Task: estimate the LAK result for the (110) facet of CsCl-type RbCl (slab thickness = 16.5 Å).
Answer: ionization energy 5.9 eV

Q: What does r²SCAN give for substitutional As in A7 Sb (sublattice concentration 1/32)?
A: The substitutional energy is 0.1 eV.

Task: estimate the HSEsol result for the neutral N vacancy (site 2 of 2) in β-Ge3N4 (28-site supercell) (remark: doubtful).
Answer: total spin moment m_s of the cell 0.250 Bohr magnetons and maximum local spin moment 0.037 Bohr magnetons

Q: What does PBE+D3(BJ) give for orthorhombic WTe2?
A: The lattice parameter a is 3.482 Å, the lattice parameter b is 6.260 Å, the unit-cell parameter c is 13.51 Å, the ρ_calc is 9.907 g/cm^3, the average distance from each atom to its closest neighbor is 2.740 Å and the average spacing between neighboring layers is 6.752 Å.
Experiment gives it a = 3.496, b = 6.282, c = 14.073 Å (orthorhombic Td, earlier experimental lattice parameter, on the paper's own axes) and a density of 9.43 g/cm³.

Task: estimate the PET-OMat-S (machine-learned potential) result for the (110) surface of cubic K2SiF6 [Fm-3m] (5.7 Å film).
Answer: specific surface energy 0.2 J m⁻²

Q: What does vdW-DF-C09 give for AgCu5Sn2 [Pmm2]?
A: The density of states within about 0.4 eV of the Fermi energy is 0.252 states/eV per atom.

Q: What does PBEsol give for a neutral Pt-on-Sb antisite in MnPtSb [F-43m] (24-atom cell)?
A: The density of states within about 0.4 eV of the Fermi energy is 0.435 states/eV per atom, the degree of spin polarisation around E_F is 12.73 %, the total spin moment m_s of the cell is 31.89 Bohr magnetons and the maximum local spin moment is 3.797 Bohr magnetons.

Task: estimate the PBE0@PBE result for the (001) facet of YNbO4 [P2/c] (slab thickness = 10.5 Å).
Answer: calculated band gap 6.3 eV
Experiment gives bulk YNbO4 (monoclinic fergusonite, C2/c) a band gap of 4.55 eV (powder, UV-vis diffuse reflectance).

Q: What does PBEsol give for Mn replacing In in InAs [P3m1] (sublattice concentration 1/18)?
A: The lattice parameter a is 4.271 Å, the unit-cell parameter c is 7.042 Å, the average bond length at the dopant site (4 nearest neighbors) is 2.443 Å and the per-atom volume change ΔV/V_0 is -1.482 %.

Q: What does SevenNet-0 (machine-learned potential) give for Ti2TaPd3Si2Ge [Pm]?
A: The aggregate shear-wave velocity V_S is 2.121 km/s and the elastic Debye temperature θ_D is 287.3 K.

Task: estimate the PBEsol result for the (100) facet of ordered Sn0.5Ge0.5O2 [P-421m] (slab thickness = 9.2 Å).
Answer: ionization energy 8.0 eV

Task: estimate the vdW-DF-C09 result for the (10-10) surface of NiAs-type PtSb [P63/mmc] (3.7 Å film).
Answer: workfunction 5.2 eV

Q: What does r²SCAN give for B replacing N in ordered Ta0.5Nb0.5N [P-6] (sublattice concentration 1/18)?
A: The substitutional energy is 2.8 eV.

Task: estimate the PBEsol result for Sc6NiTe2 [P31m].
Answer: density of states within about 0.4 eV of the Fermi energy 1.102 states/eV per atom

Task: estimate the r²SCAN result for the neutral O vacancy (7-fold site) in Rb3CuO2 [P21/c] (24-site supercell).
Answer: mean outward relaxation of the nearest neighbours around the defect -0.078 Å and maximum host-atom displacement 0.180 Å

Task: estimate the PBEsol result for the (100) facet of Mg2SnSiN4 [I-4] (slab thickness = 9.4 Å).
Answer: ionization energy 5.2 eV

Task: estimate the PBEsol result for the (0001) facet of lonsdaleite (C) [P63/mmc] (H-capped slab of thickness 6.2 Å).
Answer: centre-to-centre vertical distance between the film's highest and lowest atoms other than hydrogen 4.642 Å and minimum pair distance r_min (H atoms omitted) 1.525 Å

Q: What does LDA give for the neutral Ge vacancy in Sc4Co7Ge6 [Im-3m] (34-site supercell)?
A: The mean outward relaxation of the nearest neighbours around the defect is 0.021 Å and the maximum host-atom displacement is 0.178 Å.

Task: estimate the PBE+D3(BJ) result for ZrSnS4 [P2/m].
Answer: average spacing between neighboring layers 5.702 Å

Task: estimate the WC result for ordered Ga0.5Al0.5N [R3m] (remark: doubtful: it includes the strain energy of another functional's geometry).
Answer: ΔE_f -1.0 eV per atom

Task: estimate the PET-MAD-S 1.6 (machine-learned potential) result for ordered Sr0.5Ca0.5Mg2 [P63mc].
Answer: ΔE_f -0.1 eV per atom

Task: estimate the HSE06@PBE result for the (001) surface of KNa2AuO2 [Pnnm] (7.9 Å film).
Answer: ionization energy 4.1 eV

Q: What does PBE+D3(BJ) give for an isolated sheet of ordered W0.5Mo0.5Te2 [Pm] (thickness 1 layer)?
A: The density of states within about 0.2 eV of the Fermi energy is 0.194 states/eV per atom.

Task: estimate the PBE result for Al replacing Sn in ordered Sn0.25Ge0.75 [P63mc] (doped with 25% aluminum).
Answer: lattice parameter a 4.184 Å, unit-cell parameter c 13.85 Å, average bond length at the dopant site (4 nearest neighbors) 2.544 Å and per-atom volume change ΔV/V_0 -2.400 %

Q: What does RPBE give for Bi replacing Ti in ZrTi2N3 [C2/m] (sublattice concentration 1/10) (remark: doubtful: it includes the strain energy of another functional's geometry)?
A: The substitutional energy is 7.6 eV.

Q: What does AM05 give for the (10-10) facet of CoNi [R-3m] (slab thickness = 4.2 Å) (remark: doubtful: it includes the strain energy of another functional's geometry)?
A: The specific surface energy is 3.2 J m⁻².

Task: estimate the vdW-DF-C09 result for a neutral H interstitial in L12 MnZn3 [Pm-3m] (32-atom cell) (remark: not the ground state).
Answer: density of states within about 0.4 eV of the Fermi energy 0.526 states/eV per atom, degree of spin polarisation around E_F -21.82 %, total spin moment m_s of the cell 20.83 Bohr magnetons and maximum local spin moment 2.846 Bohr magnetons

Task: estimate the HSE06@PBE result for ordered Hf0.5Zr0.5O2 [P21/c].
Answer: calculated band gap 5.8 eV

Q: What does rVV10 give for CoC2N2S2 [C2/m]?
A: The average volume per atom is 15 Å³/atom.
Experiment gives it a volume of 16.72 Å³/atom (300 K, diffraction).

Task: estimate the r²SCAN result for the (010) facet of Al2Se3 [Cc] (slab thickness = 10.0 Å).
Answer: ionization energy 6.2 eV

Q: What does PBE+D3 give for Ga3PAs2 [Imm2] (remark: doubtful: it includes the strain energy of another functional's geometry)?
A: The ΔE_f is -0.4 eV per atom.

Q: What does MACE-MPA-0 (machine-learned potential) give for the (100) facet of MoGeSi [Cmmm] (slab thickness = 9.3 Å)?
A: The specific surface energy is 1.5 J m⁻².